Computed values

Compound  Symmetry  System  observed  Functional  Remark  Result
InGaPAs  P3m1  neutral As vacancy (next to 3 Ga and 1 In), 32-atom cell, from the pure elements  -  DFT-PBEsol  doubtful: it includes the strain energy of another functional's geometry  ΔE$_f$ 3.01 eV
MoSSe  P-6m2  neutral S vacancy defect, 24-atom host supercell, chemical potentials taken from the elemental phases  -  PET-OMat-S (machine-learned potential)  doubtful: it includes the strain energy of another functional's geometry  ΔE$_f$ 2.94 eV
H$_2$CrO$_2$  Cmc2$_1$  2D form, 1L  -  r2SCAN+rVV10  not the ground state  conduction-band effective mass 0.68 m_0
hexagonal graphite (C)  -  2D form, number of layers: 4  C (graphene, P63/mmc): work function 4.6 eV (monolayer)  DFT (LDA)  doubtful  work function φ 4.53 eV